Calculated properties

Within optPBE-vdW, AuGe4BiSb4 in P2 (at 3 GPa) is found to have a mean atomic volume of 24.7 Å3/atom.
MnPdN$_2$ in I$\bar{4}$2d, tetragonal was studied in DFT-r2SCAN (remark: doubtful: the cell's symmetry or starting geometry may have kept it from a lower structure), where its mean nearest-neighbor separation equals 1.861 angstrom, its smallest first-neighbour distance of nitrogen equals 1.773 angstrom and its largest N–ligand distance in the first coordination shell equals 1.773 angstrom.
Within DFT-r2SCAN, ordered W$_{0.75}$Mo$_{0.25}$O$_3$ in Pmm2, orthorhombic (under biaxial strain of +0.5% in the (010) plane) is found to have a strain energy E$_s$ of 0.374 meV per atom and a mean biaxial stress (tension positive) of 1.127 GPa.
Y$_3$O$_4$Br in P4/mmm, tetragonal was studied in mTASK, where its electron effective mass equals 1.02 m₀.
Mo$_2$Co$_3$Al in Cmmm, orthorhombic (under 2 GPa) was studied in SevenNet-l3i5 (machine-learned potential), where its mean atomic volume equals 12.6 Å3/atom.
Within PET-MAD-S 1.6+D3(BJ) (machine-learned potential), Zr$_2$SnS$_6$ in P$\bar{3}$m1, trigonal (under biaxial strain of -3.6% in the (0001) plane) is found to have a mean atomic volume of 21.7 Å3/atom.
Within DFT-PBEsol, Cd$_2$ZnS$_2$Se in Imm2, orthorhombic is found to have a calculated band gap of 1.03 eV.
MgAg$_2$TiSe$_4$ in I$\bar{4}$, tetragonal was studied in HSE12s, where its θ$_D$^el equals 179.9 K.
hcp Fe in P63/mmc (+3.6% shear strain between [11-20] and [1-100]) was studied in GW (G0W0 from PBEsol), where its calculated band gap equals 0.00 eV. Experiment gives unstrained Fe (Im-3m) a band gap of 0 eV (a metal, no gap).
Within DFT-r2SCAN, Pt$_2$Al$_3$ in P$\bar{3}$m1, trigonal (uniaxial strain ε = +1.2% along [0001]) is found to have a lowest optical phonon frequency at Γ (imaginary shown as negative) of 111.6 cm⁻¹.
Within DFT-PBEsol, NaLi$_3$ZrSe$_2$S$_2$ in Cmm2, orthorhombic (remark: without LO-TO splitting) is found to have a highest Γ-point phonon frequency of 446 cm⁻¹.
MnAgCuAl in F$\bar{4}$3m, cubic (under biaxial strain of -2% in the (001) plane) was studied in DFT-PBEsol, where its local orbital moment on the most magnetic species equals 0.002 Bohr magnetons, its strain energy E$_s$ equals 0.330 meV per atom and its mean biaxial stress (tension positive) equals -0.418 GPa.
Within HSE06+D3, C$_4$H$_{10}$ in P2$_1$/c, monoclinic (under biaxial strain of -1.2% in the (001) plane) is found to have a crystal density of 0.907 g cm⁻³, a mean nearest-neighbor separation of 1.093 angstrom, a smallest first-neighbour distance of carbon of 1.091 angstrom and a largest C–ligand distance in the first coordination shell of 1.096 angstrom.
Ga$_2$NP in R3m, rhombohedral (under 8 GPa) was studied in vdW-DF3-opt2, where its calculated band gap equals 0.00 eV.
MoTlO4 in Cmmm was studied in DFT-r2SCAN, where its total magnetic moment per atom equals 0.17 Bohr magnetons per atom.
PdPtSn$_2$S$_6$ in Cm, monoclinic was studied in r2SCAN+rVV10, where its unit cell dimension a equals 14.81 angstrom, its b lattice parameter equals 3.592 angstrom, its c lattice constant equals 9.307 angstrom, its crystal density equals 5.189 g cm⁻³, its mean nearest-neighbor separation equals 2.365 angstrom and its lattice parameter β (conventional cell) equals 109.1 degrees.
Within PBEsol+D3(BJ), 2H delafossite CuAlO$_2$ (applied [1$\bar{1}$00]–[0001] shear of +2.25%) is found to have a calculated min. direct gap of 2.493 eV.
Within r2SCAN+rVV10, HfSn$_3$S$_6$Se$_2$ in P3m1, trigonal (under biaxial strain of +3% in the (10$\bar{1}$0) plane) is found to have a calculated min. direct gap of 1.259 eV.
Within DFT-r2SCAN, triclinic CuWO4 in P-1 (+1% uniaxial strain along [001]) is found to have a mean atomic volume of 11.2 Å3/atom. In the lab, unstrained CuWO4 (P-1) shows a volume of 11.02 Å³/atom (diffraction).
Within DFT-r2SCAN, PdIn2F5 in P4/mmm is found to have a crystal density of 4.792 g cm⁻³, a mean nearest-neighbor separation of 2.234 angstrom, a unit cell dimension a of 5.938 angstrom, a c lattice constant of 4.236 angstrom and an average nearest-neighbor distance at the 10-coordinate In site of 2.982 angstrom.
Within DFT-PBEsol, VFeCoAg in Pmmm, orthorhombic (remark: doubtful) is found to have a total magnetic moment per atom of 0.23 Bohr magnetons per atom.
Tl$_2$CuNiCl$_6$ in P$\bar{3}$m1, trigonal was studied in DFT-r2SCAN, where its enthalpy of formation equals -0.99 eV/atom.
Ag$_3$CuS$_2$ in I4$_1$/a, tetragonal (under biaxial strain of -0.8% in the (001) plane) was studied in SevenNet-0 (machine-learned potential), where its mean atomic volume equals 20.2 Å3/atom. In experiments on unstrained Ag3CuS2 (I41/amd), the volume is 18.41 Å³/atom (diffraction).
Within DFT (LDA), CrCo$_3$Te$_4$ in P$\bar{4}$3m, cubic is found to have a total magnetic moment per atom of 0.11 Bohr magnetons per atom.
Within r2SCAN+rVV10, C$_4$H$_5$BrClN$_3$ in P$\bar{1}$, triclinic (under biaxial strain of +4.5% in the (001) plane) is found to have a calculated min. direct gap of 2.796 eV.
Sc$_2$Al$_3$BN$_6$ in R3, rhombohedral was studied in LC-ωPBE, where its calculated band gap equals 9.85 eV.
Cu$_3$BiSe$_4$ in I$\bar{4}$2m, tetragonal was studied in DFT (LDA), where its density of states N(E) averaged over approximately E$_F$ ± 0.2 eV equals 0.557 states/eV per atom.
K$_4$NaLiB$_2$P$_4$ in Cm, monoclinic (under 2 GPa) was studied in DFT-r2SCAN, where its strong-absorption onset (α = 10 μm⁻¹) equals 2.643 eV, its R(589 nm) equals 20.99 %, its n at 589 nm equals 2.691, its k at 589 nm equals 0.000, its n at 193 nm equals 1.803 and its k at 193 nm equals 1.216.
K$_2$Cu$_2$STe in Amm2, orthorhombic was studied in DFT (LDA), where its calculated band gap equals 1.19 eV.
HfIrAu in Cmcm, orthorhombic was studied in DFT-HSE06 (remark: without LO-TO splitting), where its highest Γ-point phonon frequency equals 203 cm⁻¹.
NaIn$_3$As$_2$S$_2$ in P$\bar{4}$m2, tetragonal was studied in DFT-PBEsol, where its lowest optical phonon frequency at Γ (imaginary shown as negative) equals 39.24 cm⁻¹.
W2Mo2SeTe7 in Cm (+2% biaxial strain in the (100) plane) was studied in r2SCAN+rVV10, where its unit cell dimension a equals 28.66 angstrom, its b lattice parameter equals 3.584 angstrom, its c lattice constant equals 6.210 angstrom, its crystal density equals 8.169 g cm⁻³, its mean nearest-neighbor separation equals 2.693 angstrom and its smallest first-neighbour distance of tungsten equals 2.576 angstrom.